Calculated properties

1. C15 V<sub>2</sub>Zr: vdW-DF2 lattice constant a 7.475 Å [experimental value: a = 7.45 Å (C15)]
2. chalcopyrite P<sub>2</sub>SiZn in I-42d, no. 122: BLYP lattice constant a 5.503 Å, lattice constant c 10.705 Å [experimental value: a = 5.4, c = 10.44 Å]
3. AlBr3 in P21/c: r2SCAN meta-GGA lattice constant a 7.587 Å, lattice constant b 7.208 Å, lattice constant c 10.452 Å
4. chalcopyrite-type GeP<sub>2</sub>Zn: PBE+D3 lattice constant a 5.431 Å, lattice constant c 10.711 Å [experimental value: a = 5.463, c = 10.74 Å (chalcopyrite, 298 K)]
5. Heusler Co<sub>2</sub>FeGa: revPBE lattice constant a 5.757 Å [experimental value: a = 5.737 Å (L2_1)]
6. FeSi-type AlPt: HSEsol lattice constant a 4.844 Å [experimental value: a = 4.85 Å (cubic)]
7. cubic Eu in Im-3m, no. 229: rVV10 lattice constant a 4.273 Å
8. IrSi3 in P63mc: MS2 lattice constant a 4.734 Å, lattice constant c 6.267 Å [experimental value: a = 4.35, c = 6.63 Å (hexagonal)]